Crystal; Symmetry; System; Theory; Volume [Å^3/atom]; experiment
rhombohedral ordered Sn₀.₁₂₅Si₀.₃₇₅Ge₀.₅; R3m; -0.75% biaxial strain in the (0001) plane; LDA; 22.6; -
BaZrGe2O7; Imma; -; GGA-PBEsol; 11.7; -
orthorhombic ordered Hf₀.₅Ti₀.₅O₂; Pmc2₁; +1.5% biaxial strain in the (100) plane; r²SCAN; 18.8; -
monoclinic ordered InP₀.₅As₀.₅; Cm; +0.8% biaxial strain in the (001) plane; GFN1-xTB (tight binding); 27.5; -
tetragonal GaKF₄; I4̄m2; -; r²SCAN; 15.6; GaKF4 (Pnma): volume = 14.56 Å³/atom (diffraction)
trigonal ordered ZnSe₀.₅S₀.₅; P3m1; -2% uniaxial strain along [11-20]; GGA-PBEsol; 20.6; -
trigonal ordered Si₀.₅Ge₀.₅; P3̄m1; -3% uniaxial strain along [0001]; PET-OMat-S (machine-learned potential); 21.5; -
monoclinic GaCuTe₂; C2/m; -; r²SCAN; 22.6; -
orthorhombic SnHfS₄; Cmmm; -; GGA-PBE; 23.4; -
trigonal Fe₂Mn; P3̄m1; -3% biaxial strain in the (0001) plane; MEAM (force field); 11.4; -
rock-salt InN; Fm3̄m; -; GGA-PBEsol; 12.5; InN (P63mc): volume = 15.39 Å³/atom (diffraction)
monoclinic SiC; Cm; +1.6% uniaxial strain along [010]; MACE-MPA-0 (machine-learned potential); 11.0; unstrained SiC (R3m): volume = 10.36 Å³/atom (diffraction)
monoclinic CaBrCl; P2/m; +2.4% biaxial strain in the (001) plane; MACE-MPA-0 (machine-learned potential); 32.1; -
rhombohedral GaAuOTe; R3m; at 2 GPa; MACE-MPA-0 (machine-learned potential); 19.3; -
monoclinic CoMnTa₆C₈; C2/m; -; MACE-MPA-0 (machine-learned potential); 10.3; -
rhombohedral ordered Ga₀.₄Al₀.₆P₀.₄As₀.₆; R3m; +2% uniaxial strain along [1-100]; MACE-MPA-0+D3(BJ) (machine-learned potential); 21.9; -
tetragonal ordered GeS₀.₂Se₀.₂Te₀.₆; I4mm; -; LDA; 24.0; -
rhombohedral HgPbSSe; R3m; -; SevenNet-l3i5 (machine-learned potential); 25.7; -
cubic antiperovskite MgCNi₃; -; -0.8% biaxial strain in the (001) plane; GGA-PBEsol; 10.6; -
cubic perovskite NbKO₃; -; -; GGA-PBEsol; 12.7; NbKO3 (P4mm): volume = 12.98 Å³/atom (diffraction)
monoclinic ordered Hg₀.₂₅Zn₀.₇₅Se₀.₂₅S₀.₂₅Te₀.₅; Cm; -; PET-OMat-S (machine-learned potential); 27.3; -
tetragonal ordered Cd₀.₅Zn₀.₅O; P4̄m2; -; r²SCAN+rVV10; 13.8; -
monoclinic CrNb₃Hf₃N₇; Cm; +0.75% biaxial strain in the (010) plane; SevenNet-0 (machine-learned potential); 11.2; -
trigonal Ge₂Ga₂Se₅; P3̄m1; -; rev-vdW-DF2; 22.2; -
orthorhombic Al₁₂CuRu; Amm2; at 10 GPa; LDA; 14.1; -
monoclinic ordered GaP₀.₂₅As₀.₅Sb₀.₂₅; Pm; -; GGA-PBEsol; 24.0; -
hexagonal PtNi₄Ge; P6̄m2; -; MACE-MPA-0 (machine-learned potential); 12.4; -
hexagonal PdIrMn₆; P6̄m2; -; GGA-PBEsol; 11.3; -
tetragonal ordered PbZr₀.₅Ti₀.₅O₃; I4/m; +3% biaxial strain in the (001) plane; MACE-MPA-0 (machine-learned potential); 14.1; -
YFe4Al8; I4/mmm; +0.8% biaxial strain in the (001) plane; PET-OMat-S (machine-learned potential); 14.8; -
β-Sn₃N₄; -; -; GGA-PBEsol; 16.6; -
hexagonal Cu₁₀ScSr; P6/mmm; -3% uniaxial strain along [0001]; PET-OMat-S (machine-learned potential); 14.9; -